Simulation summary

With r²SCAN+D3(BJ), we obtain for Sc4Se3Te3 (R-3m) (+0.75% biaxial strain in the (0001) plane) a calculated minimum direct band gap of 1.326 eV.
Calculations on BaSc2Te4O12 (P-1) (-1.2% uniaxial strain along [100]) with sX-LDA yield a calculated minimum direct band gap of 4.615 eV and a median of the energy distribution of optical transitions of 8.513 eV.
Calculations on the cadmium mercury sulfide CdHg3S4 (P-43m) (-3% biaxial strain in the (110) plane) with TM yield a calculated minimum direct band gap of 0.243 eV.
With HSE03, we obtain for tungsten telluride (WTe2) (P-6m2) (-0.5% biaxial strain in the (0001) plane) a calculated minimum direct band gap of 1.311 eV.
With N12-SX, we obtain for RbLi2BrCl2 (Immm) (+1.6% uniaxial strain along [010]) a calculated minimum direct band gap of 6.107 eV.
Calculations on BaNaSeF (P4/nmm) with r2SCAN meta-GGA yield a calculated minimum direct band gap of 3.467 eV.
With HSE06 hybrid DFT, we obtain for baddeleyite-type scandium oxide fluoride (+2% biaxial strain in the (001) plane) a calculated minimum direct band gap of 6.244 eV.
With TASK, we obtain for HfSn3S7Se (R3m) (-1.6% biaxial strain in the (0001) plane) a calculated minimum direct band gap of 1.486 eV.
Calculations on LiBaOH (P4/nmm) with HSE06 hybrid DFT yield a calculated minimum direct band gap of 3.369 eV.
Calculations on CdZn3Se2Te2 (R3m) with AM05 yield a calculated minimum direct band gap of 0.520 eV.
Calculations on MgCu2SiSe4 (Pmn21) (+1.5% biaxial strain in the (010) plane) with HSE06 hybrid DFT yield a calculated minimum direct band gap of 2.050 eV.
With PBE0-1/3, we obtain for BaPd2S4 (P21/m) (+0.8% biaxial strain in the (001) plane) a calculated minimum direct band gap of 3.416 eV.
With r2SCAN meta-GGA, we obtain for CdI2-type tin(IV) selenide a calculated minimum direct band gap of 1.493 eV. In the lab, it shows a smallest direct gap of 1.62 eV (CdI2 type, single crystal, 300 K, forbidden direct transitions, optical absorption edge).
Calculations on PbRuO3 (P21/m) (at 4 GPa) with HSE06+D3 yield a calculated minimum direct band gap of 1.116 eV and a hole effective mass mh* harmonically averaged over directions of 0.614 m₀.
With PBE0, we obtain for Sn3SiS4Se4 (P2/m) (+1.5% biaxial strain in the (100) plane) a calculated minimum direct band gap of 2.307 eV.
With HSE06 hybrid DFT, we obtain for RbCdInI4Br2 (C2) (+1.5% biaxial strain in the (001) plane, other dimensions held) a calculated minimum direct band gap of 3.023 eV, an energy difference ΔE with respect to the unstrained lattice of 1.892 meV/atom and a mean in-plane normal stress in the tension-positive convention of 0.506 GPa.
With HSE06+D3, we obtain for trifluoromethyl iodide (CIF3) (Cmc21) a calculated minimum direct band gap of 4.724 eV.
With r2SCAN meta-GGA, we obtain for tetragonal calcium titanium oxide a calculated minimum direct band gap of 2.746 eV. Experiment gives CaTiO3 (orthorhombic perovskite, Pnma) a smallest direct gap of 3.5 eV (Gamma-Gamma, approximate).
With HSE06 hybrid DFT, we obtain for AcLaTl2Te3Se (C2/m) a calculated minimum direct band gap of 2.018 eV and a hole effective mass mh* harmonically averaged over directions of 0.285 m₀.
With DFT-LDA, we obtain for the strontium tin selenide SrSn2Se3 (Immm) (+2.4% uniaxial strain along [010], other dimensions held) a calculated minimum direct band gap of 0.812 eV.
Calculations on the zinc cadmium selenide Zn2CdSe3 (Cmc21) with DFT-LDA yield a calculated minimum direct band gap of 1.099 eV.
With DFT-LDA, we obtain for Pb5SnSe6 (P-3m1) (remark: doubtful: the gap is so narrow that the bands may be crossed or inverted) a calculated minimum direct band gap of 0.059 eV.
Calculations on K2CdGeTe4 (I-42m) with HSE06 hybrid DFT yield a calculated minimum direct band gap of 1.499 eV and a hole effective mass mh* harmonically averaged over directions of 0.647 m₀.
Calculations on HfTe2 (P63mc) (+1.6% biaxial strain in the (0001) plane, other dimensions held) with r²SCAN+D3(BJ) (remark: doubtful: the gap is so narrow that the bands may be crossed or inverted) yield a calculated minimum direct band gap of 0.829 eV.
With r²SCAN+D3(BJ), we obtain for C6H8N2O2Te (P21/c) a calculated minimum direct band gap of 1.921 eV.
With HSE06+D3(BJ), we obtain for C10H6N4O4 (Fmmm) (at 1.5 GPa) a calculated minimum direct band gap of 2.988 eV.
Calculations on Al7As5Sb2 (R3m) with r2SCAN meta-GGA yield a calculated minimum direct band gap of 1.075 eV.
Calculations on BaCdAsF (P4/nmm) (+1.5% uniaxial strain along [001]) with GW (G₀W₀@HSE06) yield a calculated minimum direct band gap of 2.017 eV.
Calculations on carbon diselenide (CSe2) (P42/mnm) (at 1 GPa) with B1WC yield a calculated minimum direct band gap of 2.974 eV.
Calculations on the potassium gold sulfide KAuS2 (Cmcm) (on the lattice of RbAuS2) with DFT (PBEsol) yield a calculated minimum direct band gap of 1.274 eV.
With DFT-LDA, we obtain for sodium tetrathiophosphate (Na3PS4) (Pmn21) (on the lattice of Na3PSe4) a calculated minimum direct band gap of 2.231 eV. As measured, unstrained Na3PS4 (P-421c) has a band gap of 4.05 eV (powder, UV-vis diffuse reflectance).
Calculations on the sodium niobium vanadium sulfide Na2NbVS4 (P-6m2) with HSE06 hybrid DFT yield a calculated minimum direct band gap of 0.512 eV.